PtSSe in #156, V_Pt^{0} defect (site 3 of 4), supercell of 36 atoms / r2SCAN+rVV10 (remark: doubtful: it relaxed to a cell whose proportions differ from the given one's by over 8%) / average DOS within approximately ±0.4 eV of the Fermi level: 0.280 states/eV per atom
Ge2SbBiS5 in #156, two-dimensional (2D) nanosheet, 1-layer / DFT (LDA) (remark: doubtful) / EA: 5.1 eV
wurtzite GaSb in P63mc, (11-20) surface, 8.5 Å film / DFT (r2SCAN) / calculated bandgap: 1.2 eV; vs expt.: GaSb (P63mc): band gap = 0.84 eV (nanostructure, monochromated valence EELS onset)
TaMoC2 in #187, O_C defect, on 1 of 24 sublattice sites / r2SCAN+rVV10 / ΔE_sub: -4.1 eV